How well do first-principles methods describe LaI2 (I4/mmm)?

Resistivity at 300 K: calculated: r²SCAN 65.87 μΩ cm | experiment: 60 μΩ cm (298 K); 64 μΩ cm (polycrystal, 298 K, AC potential drop)
Band gap: calculated: LDA (VWN) 0.00 eV; r2SCAN+rVV10 0.00 eV; PBEsol+D3(BJ) 0.00 eV; r²SCAN 0.00 eV; GGA-PBE 0.00 eV; PBE+D3(BJ) 0.00 eV; DFT-LDA 0.00 eV; rev-vdW-DF2 0.00 eV; vdW-DF3-opt2 0.00 eV; PBE+D3 0.00 eV; revPBE 0.00 eV; r2SCAN+D3(BJ) 0.00 eV; vdW-DF-cx 0.00 eV | experiment: 0 eV (metallic, no gap)
Lattice constant a: calculated: PBE+D3(BJ) 3.901 Å | experiment: 3.922 Å (MoSi2 type)
Lattice constant c: calculated: PBE+D3(BJ) 13.69 Å | experiment: 13.97 Å (diffraction)
Volume: calculated: rev-vdW-DF2 35.61 Å³/atom; r2SCAN+rVV10 36.15 Å³/atom; GGA-PBE 41.5 Å³/atom; vdW-DF-cx 34.43 Å³/atom; r2SCAN+D3(BJ) 36.26 Å³/atom; vdW-DF3-opt2 35.2 Å³/atom; PBE+D3 35.84 Å³/atom; r²SCAN 38.27 Å³/atom; PBE+D3(BJ) 34.73 Å³/atom | experiment: 35.81 Å³/atom (diffraction)